Simulation summary

PBE+D3(BJ) predicts that CuSe in P63/mmc has a formation energy from the elements of -0.05 eV per atom. When CuSe (α, P63/mmc) is measured, the formation enthalpy is -39.5 kJ/mol (298.15 K, direct synthesis calorimetry). DFT (r2SCAN) gives Fe3Co5 in Pmm2 (remark: doubtful: it includes the strain energy of another functional's geometry) a formation energy from the elements of 0.15 eV per atom. DFT-LDA predicts that C2Ge2Si3Sn in Pmm2 (remark: doubtful: it includes the strain energy of another functional's geometry) has a formation energy from the elements of 0.28 eV per atom. DFT-LDA gives Pb2InTaO6 in P4/mmm a formation energy from the elements of -2.12 eV per atom. PBE+D3(BJ) gives WTaS3Se in Cm a formation energy from the elements of -0.95 eV per atom. DFT (r2SCAN) predicts that rhombohedral KNbO3 in R3m has a formation energy from the elements of -2.83 eV per atom. In the lab, KNbO3 (orthorhombic perovskite, Amm2) shows a formation enthalpy of -1336 kJ/mol, or -2.769 eV/atom (powder, 298 K, oxide melt solution calorimetry with thermochemical cycle). DFT (PBE) gives Hg4SSe2Te in P3m1 (remark: doubtful: it includes the strain energy of another functional's geometry) a formation energy from the elements of -0.18 eV per atom. DFT-LDA gives Cs2F3I3Pt in Fmm2 (remark: doubtful: it includes the strain energy of another functional's geometry) a formation energy from the elements of -1.66 eV per atom.